DFT results

Compound	Space group	Case	lab value	Theory	Computed energy band gap [eV]
VNi	P4/mmm, tetragonal	-	-	v2-sregTM	0.00
C$_{10}$H$_{24}$P$_{2}$O$_{4}$	C2/m, monoclinic	-2% uniaxial strain along [001]	-	rVV10	3.28
InScSe$_{2}$	P4/mmm, tetragonal	-	-	r2SCAN meta-GGA	0.00
InB$_{3}$N$_{3}$Sb	P3m1, trigonal	-	-	rev-vdW-DF2	0.00
La2Ni2SnSiP2	P4mm	-	-	PBEsol+DMFT	0.00
Zr2Ag2Mg3Sn	Fmmm	-	-	HSE06 hybrid DFT	0.00
TaVP$_{2}$O$_{10}$	P4mm, tetragonal	at 6 GPa	-	DD-RSH-CAM	4.26
C$_{20}$H$_{14}$N$_{4}$	P$\bar{1}$, triclinic	at 3 GPa	-	r²SCAN+D3(BJ)	1.89
Sb$_{2}$O$_{3}$	P2$_{1}$/m, monoclinic	at 2 GPa	Sb2O3 (Fd-3m) at ambient pressure: optical gap 4.0 eV (roughly, for indirect transitions, at an unstated temperature, by optical measurements)	HSE06+D3(BJ)	3.61
PdNi3B2	Fmm2	+2% uniaxial strain along [100]	-	HSE06 hybrid DFT	0.00
monoclinic BaBiO3	C2/m	at 6 GPa	-	HSE06 hybrid DFT	0.97
Fe2In	P-3m1	on the lattice of Fe2Al	-	WC	0.00